formula & space group & system & functional & remark & result & experimental value \\
\hline
HgZn3S2Se2 & R3m & +1% biaxial strain parallel to (0001) & DFT (r2SCAN) & - & E_strain 1.592 meV/atom; average of the two in-plane principal stresses (tension taken as positive) 1.181 GPa & - \\
Ba3Tb2O5Cl2 & I4/mmm & - & DFT (PBEsol) & - & cell parameter a 4.401 Å; unit-cell edge length c 24.70 Å; calculated density 6.114 g cm⁻³; ⟨d_NN⟩ 2.478 Å; minimum first-shell coordination distance d_min of Tb 2.137 Å; maximum distance from Tb to its first-shell neighbors 2.220 Å & a = 4.432, c = 24.765 Å (single crystal, 200 K, single-crystal X-ray diffraction) \\
strontium nitride iodide & R-3m & - & DFT (PBEsol) & - & C33 84.98 GPa; C44 25.81 GPa; Poisson's ratio (Hill) 0.251; polycrystalline longitudinal sound velocity 4.085 km s⁻¹; v_t (polycrystal) 2.357 km s⁻¹; θ_D from the mean sound velocity 262.8 K & - \\
niobium gallium carbide & R-3m & - & DFT (PBEsol) & - & DOS near E_F (about ±0.2 eV) 0.438 states/eV per atom; Fermi-surface average of v_F 4.867 10⁵ m/s; polycrystalline shear modulus in the Voigt-Reuss-Hill approximation 83.86 GPa; VRH Young's modulus 217.9 GPa; C11 329.8 GPa; C12 97.60 GPa & - \\
BaLaZnNbO6 & P1 & - & GW (G0W0@r²SCAN) & - & computed E_gap 5.18 eV & - \\
SrSc4Ga5 & P4/mmm & - & PET-OMAD-S (machine-learned potential) & - & bulk modulus B_0 67 GPa & - \\
CsMnNiCl6 & P312 & - & MACE-MPA-0 (machine-learned potential) & - & C44 5.32 GPa; Poisson's ratio (Hill) 0.340; polycrystalline longitudinal sound velocity 3.116 km s⁻¹; v_t (polycrystal) 1.536 km s⁻¹; θ_D from the mean sound velocity 163.4 K & - \\
ordered W0.75Mo0.25O3 & I4mm & uniaxially strained by +2.4% along [100] & evGW0@r²SCAN & - & computed E_gap 1.10 eV & - \\
Al6TeSe2S3 & P3m1 & - & DFT (LDA) & - & volume 23.2 Å3/atom & - \\
actinium oxide & P-3m1 & -3% biaxial strain parallel to (0001) & DFT (r2SCAN) & - & volume 17.9 Å3/atom & unstrained Ac2O3 (P-3m1): volume 18.16 Å³/atom (diffraction) \\
C13H6F3I2N & P212121 & at 2 GPa & B1WC & - & computed minimum direct band gap 3.023 eV & - \\
CoPd2 & Cmcm & spins up-up-down-down & DFT (LDA) & - & DOS near E_F (about ±0.4 eV) 1.665 states/eV per atom; largest local spin magnetic moment μ_spin 1.759 μ_B; energy relative to the state initialized with parallel spins 173.7 meV per Co atom & - \\
ordered Hg0.5Cd0.5Te & R3m & - & DFT (LDA) & - & volume 33.8 Å3/atom & - \\
Hf6VSb2 & P-62m & strained +3.6% in shear between [1-100] and [0001] & PBEsol+DMFT & - & largest long-lived d-shell local moment in the paramagnetic state 0.261 μ_B; largest instantaneous d-shell magnetic moment 1.889 μ_B; ratio of the quasiparticle effective mass to the band mass 1.070 & - \\
InAlPSb & P21/m & +2% biaxial strain in the (001) plane, other dimensions held & HSE12s & - & DOS near E_F (about ±0.2 eV) 0.243 states/eV per atom; E_strain 7.465 meV/atom; average of the two in-plane principal stresses (tension taken as positive) 2.468 GPa & - \\
K2FeFCl4 & P4/mmm & - & DFT (PBEsol) & not the ground state & strong-absorption onset (α = 10 μm⁻¹) 1.665 eV; reflectance (589 nm) 12.05 %; real refractive index (193 nm) 1.876; k (193 nm) 0.180 & - \\
Ni2GeS4 & Fd-3m & -3% biaxial strain parallel to (001) & PET-OMat-S (machine-learned potential) & - & volume 17.0 Å3/atom & - \\
Sc4PbAsTe2 & P2/m & - & PET-OMat-S (machine-learned potential) & - & softest optical mode frequency at q = 0 (negative if unstable) 61.45 cm^-1 & - \\
A15 V3Au & Pm-3n & uniaxially strained by -1% along [110] & DFT (r2SCAN) & - & volume 14.2 Å3/atom & unstrained V3Au (Pm-3m): volume 15.57 Å³/atom (diffraction) \\
Nb6MoCo5 & Immm & - & SevenNet-0 (machine-learned potential) & - & volume 15.0 Å3/atom & - \\
Mg3BN3 & P4/mmm & - & hybrid DFT (HSE06) & - & volume 10.6 Å3/atom & Mg3BN3 (P63/mmc): volume 12.46 Å³/atom (diffraction) \\
Fe2Se3 & R-3 & - & MACE-MPA-0 (machine-learned potential) & - & softest optical mode frequency at q = 0 (negative if unstable) 76.02 cm^-1 & - \\
AgCu2VSe4 & P-42m & - & MACE-MPA-0 (machine-learned potential) & - & bulk modulus B_0 25 GPa & - \\
AsCl5 & P21/c & - & r²SCAN+D3(BJ) & - & electron band mass 1.20 m_e & - \\